According to PBEsol, Ti5Pt (Cmmm) has a volume of 15.9 Å³ per atom. According to HSE06, MnPt₅P (#123) has a density of states within about 0.4 eV of the Fermi level of 0.317 states/eV per atom, a spin polarisation near the Fermi level of 13.21 % and a largest spin moment on one atom of 4.458 μB. Experimentally, MnPt5P (P4/mmm) has an ordered moment of 3.051 μB (for Mn, 9 K, powder neutron diffraction). At the HSE06 level, the TaNb₂W₂Mo(010) surface (#38) (4.5 Å film) shows a density of states within about 0.2 eV of the Fermi level of 0.975 states/eV per atom. According to r2SCAN, a (100) film of Pd₂In₃ (about 11 Å thick, with Mg for the outermost In) has a work function of 3.72 eV.